Simulation summary

Crystal, Symmetry, Case, measured, Theory, Remark, Result
KCuNb2O6, R32, -, -, mBJ, -, computed E_gap (HOMO-LUMO) 0.000 eV
LiZnPTeSe₃, "P1, triclinic", -, -, GGA-PBEsol, -, volume per atom 25.6 A^3/atom
rutile SnO₂(001), "P4₂/mnm, tetragonal", 4.8 Å thick, SnO2 (P42/mnm): ionisation energy 7.9 eV, PBE+D3, -, valence band maximum below the vacuum level 6.20 eV
Ga3AlAs4, Pm, -, -, GGA-PBEsol, -, cell parameter a 6.606 angstrom; cell parameter along the b axis 4.011 angstrom; c lattice constant 6.945 angstrom
ordered TiSi₀.₈₇₅Ge₀.₁₂₅, "P2/m, monoclinic", "neutral missing Si atom (site 3 of 5), cell size N_atoms = 32", -, GGA-PBE, -, mean outward displacement of first-shell atoms from the defect site -0.019 angstrom; greatest distance moved by any host atom 0.071 angstrom
L12 Fe₃Pt(111), -, 8.5 Å thick, -, GGA-PBE, -, D(E) averaged from about 0.2 eV below to about 0.2 eV above EF 1.163 states/eV per atom; maximum site-projected spin moment 2.835 μ_B
MgZnSSe(112̄0), "R3m, rhombohedral", 8.1 Å thick, -, WC, doubtful: it includes the strain energy of another functional's geometry, surface formation energy 0.47 J/m^2
CdSn₅O₆, "Pmm2, orthorhombic", "freestanding sheet, 1-layer slab", -, DFT-LDA, -, cleavage energy 0.56 J/m^2
TaNbSe₂Te₂, "P6̄m2, hexagonal", "neutral Te-on-Se antisite defect, cell size N_atoms = 24", -, PBE+D3(BJ), doubtful, D(E) averaged from about 0.4 eV below to about 0.4 eV above EF 0.763 states/eV per atom
TiTa2Si6, C222, -, -, GGA-PBE, -, cell parameter a 4.770 angstrom; cell parameter along the b axis 8.292 angstrom; c lattice constant 6.597 angstrom; calculated density 7.360 g/cm^3; mean nearest-neighbor separation 2.572 angstrom; shortest interatomic distance 2.554 angstrom
3R-MoS2, R3m, "sheet, 2 layers", "MoS2 (2H monolayer, P63/mmc): ionisation energy 6.02 eV (monolayer, UPS)", DFT-LDA, doubtful, valence band maximum below the vacuum level 5.55 eV
ordered MoS₁.₅Se₀.₅, "P2/m, monoclinic", "freestanding sheet, 2-layer", -, r2SCAN meta-GGA, -, computed Eg^dir 1.628 eV
MoGaSi, "P3₂12, trigonal", -, -, GGA-PBE, -, cell parameter a 4.782 angstrom; c lattice constant 6.602 angstrom; calculated density 7.381 g/cm^3; mean nearest-neighbor separation 2.592 angstrom; shortest interatomic distance 2.588 angstrom
Ge₄H, -, "freestanding sheet, chlorine replacing the outermost hydrogen", -, WC, -, CBM depth below vacuum 5.31 eV
Sb₂S₃, "Pnma, orthorhombic", "freestanding sheet, 2-layer", -, PBE0@PBE, -, CBM depth below vacuum 3.63 eV
MgZnSiO₄, "C2/m, monoclinic", -, -, MACE-MPA-0 (machine-learned potential), -, volume per atom 11.0 A^3/atom